Simulation summary

crystal	symmetry	system	functional	remark	result	measured
BiHg3I3	No. 6	uniaxial strain ∥ [010]: -3%	r2SCAN	-	unit-cell parameter a 7.637 Å; b 4.982 Å; unit-cell parameter c 7.678 Å; theoretical density 6.957 g/cm^3; ⟨d_NN⟩ 2.849 Å; minimum first-shell coordination distance d_min of Hg 2.764 Å	-
TaW3S8	Imm2	at 3 GPa	r2SCAN+D3(BJ)	-	unit-cell parameter a 3.194 Å; b 23.44 Å; unit-cell parameter c 5.538 Å; theoretical density 7.921 g/cm^3; ⟨d_NN⟩ 2.404 Å; ⟨d_NN⟩ (W site, 6-fold coordination) 2.403 Å	-
Pt2BaP	No. 141	+1.5% biaxial strain parallel to (110)	r2SCAN	-	unit-cell parameter a 5.232 Å; unit-cell parameter c 15.42 Å; theoretical density 8.794 g/cm^3; ⟨d_NN⟩ 2.614 Å; minimum first-shell coordination distance d_min of Ba 3.466 Å; longest Ba bond length in the first coordination shell 3.768 Å	-
PtSCl2	No. 2	-1.2% biaxial strain parallel to (100)	r2SCAN+rVV10	-	unit-cell parameter a 4.068 Å; b 6.436 Å; unit-cell parameter c 7.401 Å; theoretical density 5.496 g/cm^3; ⟨d_NN⟩ 2.194 Å; minimum first-shell coordination distance d_min of Cl 2.076 Å	-
B2 ZrCu	-	-	PBEsol	-	unit-cell parameter a 3.227 Å; theoretical density 7.650 g/cm^3; ⟨d_NN⟩ 2.794 Å; minimum first-shell coordination distance d_min of Cu 2.794 Å; longest Cu bond length in the first coordination shell 2.794 Å	a = 3.262 Å (experimental value quoted from Pearson's handbook); ZrCu (amorphous): density = 7.3 g/cm³ (metallic glass)
Al2CoFe	No. 123	-	PBEsol	-	unit-cell parameter a 4.017 Å; unit-cell parameter c 2.817 Å; theoretical density 6.165 g/cm^3; ⟨d_NN⟩ 2.453 Å	-
InN	R3m	-	r2SCAN	-	unit-cell parameter a 3.543 Å; unit-cell parameter c 43.20 Å; theoretical density 6.833 g/cm^3; ⟨d_NN⟩ 2.166 Å; minimum nearest-neighbour distance for In 2.165 Å	InN (wurtzite, P63mc): density = 6810 kg/m³ (300 K)
BeAs2	C2/c	-	HSE06	-	unit-cell parameter a 10.65 Å; b 10.65 Å; unit-cell parameter c 8.358 Å; theoretical density 4.695 g/cm^3; ⟨d_NN⟩ 2.228 Å; conventional unit-cell parameter β 108.6 degrees	-
Ta3Cr2	I4/mmm	+2.4% biaxial strain in the (001) plane	r2SCAN	-	unit-cell parameter a 3.188 Å; unit-cell parameter c 15.49 Å; theoretical density 13.64 g/cm^3; ⟨d_NN⟩ 2.684 Å; minimum first-shell coordination distance d_min of Ta 2.674 Å; longest Ta bond length in the first coordination shell 3.245 Å	-
MnBa2Se4	No. 69	uniaxial strain ∥ [100]: -2%	r2SCAN	not the ground state	unit-cell parameter a 6.959 Å; b 6.962 Å; unit-cell parameter c 16.31 Å; theoretical density 5.426 g/cm^3; ⟨d_NN⟩ 2.720 Å; minimum first-shell coordination distance d_min of Mn 2.431 Å	-
CrPt12Zn3	P4/mmm	-0.5% biaxial strain in the (001) plane	r2SCAN	-	unit-cell parameter a 3.876 Å; unit-cell parameter c 15.66 Å; theoretical density 18.27 g/cm^3; ⟨d_NN⟩ 2.739 Å; minimum first-shell coordination distance d_min of Zn 2.737 Å; longest Zn bond length in the first coordination shell 2.786 Å	-
ZnHgTe2	No. 186	-	PBEsol	-	unit-cell parameter a 4.444 Å; unit-cell parameter c 14.59 Å; theoretical density 6.936 g/cm^3; ⟨d_NN⟩ 2.680 Å	-
NbIrSi	Pnma	-	r2SCAN	-	unit-cell parameter a 6.437 Å; b 3.788 Å; unit-cell parameter c 7.282 Å; theoretical density 11.72 g/cm^3; ⟨d_NN⟩ 2.493 Å	a = 6.413, b = 3.795, c = 7.277 Å (diffraction, on the paper's own axes)
MnNF	No. 31	under 4 GPa pressure	r2SCAN	-	unit-cell parameter a 2.854 Å; b 4.746 Å; unit-cell parameter c 4.308 Å; theoretical density 5.005 g/cm^3; ⟨d_NN⟩ 1.885 Å; minimum first-shell coordination distance d_min of N 1.816 Å	-
MoZrCN	No. 160	under 6 GPa pressure	r2SCAN	-	unit-cell parameter a 3.162 Å; unit-cell parameter c 15.40 Å; theoretical density 7.967 g/cm^3; ⟨d_NN⟩ 2.200 Å; minimum first-shell coordination distance d_min of Zr 2.257 Å; longest Zr bond length in the first coordination shell 2.258 Å	-
Sn2Pb4Te3Se3	No. 12	-	r2SCAN	-	unit-cell parameter a 23.19 Å; b 4.464 Å; unit-cell parameter c 7.689 Å; theoretical density 7.452 g/cm^3; ⟨d_NN⟩ 3.113 Å; conventional unit-cell parameter β 109.3 degrees	-
Sn3In3Au4	No. 156	-	r2SCAN	-	unit-cell parameter a 4.537 Å; unit-cell parameter c 13.29 Å; theoretical density 10.43 g/cm^3; ⟨d_NN⟩ 2.822 Å	-
TaGa2O4	Imma	-	r2SCAN	-	unit-cell parameter a 6.067 Å; b 7.178 Å; unit-cell parameter c 9.015 Å; theoretical density 6.503 g/cm^3; ⟨d_NN⟩ 2.063 Å	-
AgBaP	No. 194	-	PBEsol	-	unit-cell parameter a 4.428 Å; unit-cell parameter c 8.842 Å; theoretical density 6.109 g/cm^3; ⟨d_NN⟩ 2.831 Å	a = 4.496, c = 8.828 Å (diffraction)
WV	No. 65	-	r2SCAN	-	unit-cell parameter a 3.080 Å; b 4.442 Å; unit-cell parameter c 4.266 Å; theoretical density 13.36 g/cm^3; ⟨d_NN⟩ 2.631 Å; minimum nearest-neighbour distance for W 2.631 Å	-
MoW	No. 67	-	r2SCAN	-	unit-cell parameter a 3.162 Å; b 4.485 Å; unit-cell parameter c 8.932 Å; theoretical density 14.67 g/cm^3; ⟨d_NN⟩ 2.733 Å	-
AgAlS2	P3m1	+1% uniaxial strain along [11-20]	HSE06	-	unit-cell parameter a 3.517 Å; unit-cell parameter c 6.841 Å; theoretical density 4.478 g/cm^3; ⟨d_NN⟩ 2.405 Å; minimum first-shell coordination distance d_min of S 2.372 Å; longest S bond length in the first coordination shell 2.748 Å	unstrained AgAlS2 (chalcopyrite, I-42d): density = 3.94 g/cm³; unstrained AgAlS2 (P3m1): a = 3.5, c = 6.84 Å (diffraction)
Nb5Mo4Fe	P4/mmm	-	PBEsol	-	unit-cell parameter a 3.173 Å; unit-cell parameter c 15.74 Å; theoretical density 9.470 g/cm^3; ⟨d_NN⟩ 2.733 Å	-
Rb2TeCl4Br2	I4/mmm	+1.6% uniaxial strain along [110]	HSE06	-	unit-cell parameter a 7.560 Å; unit-cell parameter c 10.62 Å; theoretical density 3.283 g/cm^3; ⟨d_NN⟩ 2.841 Å; minimum first-shell coordination distance d_min of Te 2.532 Å; longest Te bond length in the first coordination shell 2.697 Å	-